Simulation summary

DFT (PBEsol) gives Li2TaNbO6 (space group R3) (+2.4% biaxial strain in the (0001) plane) a hole effective mass m$_h$* harmonically averaged over directions of 2.164 m_0, an E$_{strain}$ of 7.345 meV atom⁻¹ and a direction-averaged in-plane stress σ$_{ip}$ (positive for tension) of 4.944 GPa. PET-OMAD-S (machine-learned potential) predicts that rocksalt BaS (remark: without LO-TO splitting) has a highest-frequency Γ mode without LO–TO splitting of 143 cm-1. Experiment gives it a highest zone-centre phonon of 150 cm⁻¹ (infrared reflection TO mode). DFT (PBE) gives a nanosheet of ordered WS$_{0.5}$Se$_{1.5}$ (+3% uniaxial strain in its plane, at right angles to a shortest lattice vector) an electron effective mass of 0.33 m_0. DFT-LDA gives VPt$_2$S$_3$Se$_3$ (space group P3m1) (on the lattice of SnPt2S3Se3) a mean density of states in a window of roughly ±0.2 eV centred on E$_F$ of 0.354 states/eV per atom, a spin polarisation of the electronic states near the Fermi level of 75.84 % and a largest atomic spin magnetic moment of 1.492 Bohr magnetons. r2SCAN meta-GGA gives PdSi$_4$ (space group Ccce) a formation energy of 0.12 eV/atom. DFT (PBEsol) gives layered perovskite Sr2MoO4 (space group I4/mmm) a unit cell dimension a of 3.879 Å, a cell parameter along the c axis of 12.85 Å, a ρ of 5.759 g/cm3, an average nearest-neighbor distance ⟨d$_{NN}$⟩ of 2.119 Å, a shortest center-to-vertex distance in the Mo coordination polyhedron of 1.939 Å and a maximum distance from Mo to its first-shell neighbors of 2.100 Å. In the lab, Sr2MoO4 (I4/mmm) shows a = 3.917, c = 12.859 Å (K2NiF4 type, tetragonal, powder X-ray diffraction). HSE06@PBE gives Ge3Si3N8 (space group Pm) (+2.4% biaxial strain in the (100) plane, other dimensions held) a computed minimum direct band gap of 4.001 eV. DFT (PBE) predicts that TaVSi (space group Pnma) has a magnetic moment of 0.00 μB/atom. DFT (PBEsol) gives rocksalt PbSe (space group Fm$\bar{3}$m) (+2% biaxial strain in the (111) plane, other dimensions held) an E$_{strain}$ of 8.117 meV atom⁻¹ and a direction-averaged in-plane stress σ$_{ip}$ (positive for tension) of 2.100 GPa. DFT (PBE) predicts that Ta$_2$O$_5$ (space group Cmmm) (+1.5% uniaxial strain along [100]) has a unit cell dimension a of 3.929 Å, a b-axis lattice constant of 13.05 Å, a cell parameter along the c axis of 3.889 Å, a ρ of 7.363 g/cm3, an average nearest-neighbor distance ⟨d$_{NN}$⟩ of 1.955 Å and a shortest center-to-vertex distance in the Ta coordination polyhedron of 1.915 Å. In the lab, unstrained Ta2O5 (rhombic) shows a density of 8.2 g/cm³. GW (G0W0 from PBE) predicts that ordered LiCl$_{0.5}$Br$_{0.5}$ (space group R$\bar{3}$m) (+1.5% shear strain between [1-100] and [0001]) has a computed E$_g$ of 7.35 eV. MACE-MPA-0 (machine-learned potential) gives NbNiSi (space group F-43m) a formation energy of -0.41 eV/atom. PET-OMAD-S+D3(BJ) (machine-learned potential) predicts that MoSeTe (space group P$\bar{3}$m1) (remark: without LO-TO splitting) has a highest-frequency Γ mode without LO–TO splitting of 325 cm-1. DFT (PBEsol) predicts that hexagonal CdTe (space group P6$_3$mc) (+0.8% biaxial strain in the (0001) plane) has a lattice strain perpendicular to the (0001) planes of -0.618 %. DFT (PBEsol) gives PbMnTi$_2$O$_6$ (space group P4/mmm) (remark: doubtful) an electron effective mass of 0.63 m_0. PET-OMat-S (machine-learned potential) predicts that RuB$_2$ (space group Fddd) has a formation energy of -0.10 eV/atom. HSE06@PBE gives CdZnSnO4 (space group Pmma) a computed E$_g$ of 1.96 eV. r2SCAN meta-GGA gives In$_3$GaSe$_2$S$_2$ (space group P3m1) (+3% biaxial strain in the (0001) plane, other dimensions held) a computed minimum direct band gap of 0.597 eV. DFT-LDA gives WNb$_3$Se$_7$Te (space group P3m1) (remark: doubtful) a mean density of states in a window of roughly ±0.4 eV centred on E$_F$ of 0.599 states/eV per atom. vdW-DF-C09 gives Ru4Rh2CoNiAl8 (space group Cmmm) a mean density of states in a window of roughly ±0.4 eV centred on E$_F$ of 0.444 states/eV per atom. SCAN gives ZnTaNbO$_6$ (space group P4$_2$nm) a computed minimum direct band gap of 2.977 eV. DFT-LDA gives Cs$_4$SnPI$_3$ (space group P$\bar{6}$m2) (remark: doubtful: it includes the strain energy of another functional's geometry) a formation energy of -1.11 eV/atom. PBE+D3 predicts that LiAg$_2$Sn (space group P4/mmm) (remark: doubtful: it includes the strain energy of another functional's geometry) has an energy relative to the Fm$\bar{3}$m ordering of 41.42 meV atom⁻¹. revPBE predicts that ZrV$_3$N$_4$ (space group Cmmm) (remark: not the ground state; doubtful: it includes the strain energy of another functional's geometry) has a formation energy of -1.19 eV/atom.